{"compound": "In2PSb", "space_group": "No. 160", "system": "uniaxial [0001] strain of +0.75%", "method": "vdW-DF-cx", "computed band gap [eV]": 0.00}
{"compound": "Li4AgF5 (lithium silver fluoride)", "space_group": "No. 12", "system": "(001) in-plane biaxial strain of -0.75%", "method": "PBEsol", "remark": "doubtful", "hole mass (harmonic mean over directions) [m_e]": 2.748}
{"compound": "Ga2SiTe", "space_group": "P3m1", "system": "+2% biaxial strain in the (0001) plane", "method": "PBE+D4", "lowest optical phonon at the zone centre (negative if imaginary) [cm⁻¹]": 40.91}
{"compound": "Pb7SeTe6", "space_group": "No. 12", "system": "(001) in-plane biaxial strain of -0.8%", "method": "PET-OMat-S (machine-learned potential)", "energy relative to the unstrained cell [meV/atom]": 0.768, "mean in-plane stress, positive in tension [GPa]": -0.447}
{"compound": "WSSe", "system": "2D sheet", "method": "GLLB-SC", "mean electron effective mass [electron masses]": 0.30}
{"compound": "intermetallic IrPtAu2", "space_group": "No. 187", "method": "MACE-MPA-0 (machine-learned potential)", "formation energy [eV per atom]": 0.24}
{"compound": "Pb2ZrSnO6 (lead zirconium tin oxide)", "space_group": "No. 8", "method": "PBE", "mean electron effective mass [electron masses]": 0.33}
{"compound": "LiGaO2", "space_group": "P41212", "experimental value": "LiGaO2 (Pna21): band gap 5.2 eV", "method": "HSE06", "computed smallest direct gap [eV]": 5.081}
{"compound": "ferroelectric LiNbO3", "space_group": "R3c", "system": "-3% uniaxial strain along [1-100]", "experimental value": "unstrained LiNbO3 (R3c): electronic permittivity 4.5 (single crystal, at 1060 nm, square of refractive index at 1.06 um), refractive index 2.2 (at 1060 nm, 298 K)", "method": "PBEsol", "lowest optical phonon at the zone centre (negative if imaginary) [cm⁻¹]": 153.2, "mean electronic relative permittivity": 5.446, "long-wavelength refractive index (mean over directions)": 2.334}
{"compound": "SnGe2Si3N8", "space_group": "No. 5", "system": "(001) in-plane biaxial strain of +2%", "method": "mBJ", "computed smallest direct gap [eV]": 3.394}
{"compound": "In4AlPAs4", "space_group": "No. 8", "system": "(010) in-plane biaxial strain of -3%", "method": "PBEsol", "volume [Å³ per atom]": 25.5}
{"compound": "PdNiGeSi", "space_group": "No. 6", "system": "uniaxially strained by -3% along [100], zero transverse strain", "method": "PET-OMat-S (machine-learned potential)", "energy relative to the unstrained cell [meV/atom]": 8.608, "uniaxial stress, positive in tension [GPa]": -6.660}
{"compound": "intermetallic YZn", "space_group": "No. 221", "system": "fixed YCu cell", "experimental value": "unstrained YZn (Pm-3m): bulk modulus 64.2 GPa (single crystal, from single-crystal elastic constants)", "method": "PBE", "bulk modulus [GPa]": 81}
{"compound": "SiC", "space_group": "P3m1", "method": "vdW-DF-cx", "density of states within about 0.2 eV of the Fermi level [states/eV per atom]": 0.314}
{"compound": "trigonal Se", "space_group": "No. 154", "system": "[1-100]–[0001] shear strain: +6.75%", "method": "PBE+D3(BJ)", "mean distance to the nearest neighbour [Å]": 2.439, "shortest distance from Se to its first shell of neighbours [Å]": 2.435, "longest distance from Se to its first shell of neighbours [Å]": 2.448}
{"compound": "Pb2InNbO6", "space_group": "P4/mmm", "method": "MACE-MPA-0 (machine-learned potential)", "volume [Å³ per atom]": 14.4}
{"compound": "InGaSe2", "space_group": "R3m", "method": "PBEsol+D3(BJ)", "bulk modulus [GPa]": 36}
{"compound": "Li2NbBiO6 (lithium niobium bismuth oxide)", "space_group": "No. 146", "system": "(0001) in-plane biaxial strain of -1%", "method": "PBEsol", "volume [Å³ per atom]": 11.6}
{"compound": "NbWTi2O8 (niobium tungsten titanium oxide)", "space_group": "No. 10", "system": "(010) in-plane biaxial strain of -1%", "method": "PET-OMAD-S (machine-learned potential)", "energy relative to the unstrained cell [meV/atom]": 2.541, "mean in-plane stress, positive in tension [GPa]": -3.822}
{"compound": "CaAgGaSb2 (calcium silver gallium antimonide)", "space_group": "No. 156", "method": "PBEsol", "formation energy [eV per atom]": -0.34}
{"compound": "Cs3TiF7 (cesium titanium fluoride)", "space_group": "No. 127", "experimental value": "a = 8.473, c = 6.313 Å (diffraction)", "method": "PBE", "lattice constant a [Å]": 8.645, "lattice constant c [Å]": 6.367, "density [g/cm³]": 4.045, "mean distance to the nearest neighbour [Å]": 2.330}
{"compound": "InGa5As6", "space_group": "P31m", "method": "PBEsol", "volume [Å³ per atom]": 23.5}
{"compound": "Si", "experimental value": "bulk modulus 98 GPa (isothermal)", "method": "LDA", "bulk modulus [GPa]": 93}
{"compound": "BrF3", "space_group": "No. 36", "system": "uniaxial [001] strain of +2%", "method": "r2SCAN+D3(BJ)", "computed smallest direct gap [eV]": 2.885}
{"compound": "Sr3TiMoO7 (strontium titanium molybdenum oxide)", "space_group": "No. 107", "method": "optB88-vdW", "computed band gap [eV]": 0.00}
{"compound": "intermetallic SrHg", "space_group": "No. 63", "method": "WC", "density of states within about 0.2 eV of the Fermi level [states/eV per atom]": 0.940, "mean Fermi velocity [10⁵ m/s]": 3.516}
{"compound": "Ru5Co3Al8", "space_group": "Pmmm", "method": "PET-OMat-S (machine-learned potential)", "shear modulus (Hill average) [GPa]": 100.1, "Young's modulus (Hill average) [GPa]": 254.2, "Poisson's ratio (Hill average)": 0.270, "longitudinal speed of sound in a polycrystal [km/s]": 6.631, "transverse speed of sound in a polycrystal [km/s]": 3.722, "elastic Debye temperature [K]": 525.8}
{"compound": "HfSi4C5", "space_group": "No. 160", "method": "PBE", "hole mass (harmonic mean over directions) [m_e]": 0.762}
{"compound": "Sr2HfSnO6", "space_group": "Fm-3m", "method": "HSE06@PBE", "computed band gap [eV]": 5.85}
{"compound": "RbInS2 (rubidium indium sulfide)", "space_group": "No. 122", "system": "at p = 4.5 GPa", "method": "HSE06@PBE", "computed smallest direct gap [eV]": 2.832}
{"compound": "Bi2O3", "space_group": "R-3c", "system": "on the lattice of Tl2O3", "method": "SevenNet-0 (machine-learned potential)", "remark": "without LO-TO splitting", "highest zone-center phonon frequency [cm⁻¹]": 572}
{"compound": "Mo2SSeTe2", "space_group": "P-6m2", "system": "P-6m2 order with 0% unlike pairs", "method": "LDA", "energy relative to the P3m1 order [meV/atom]": 2.799}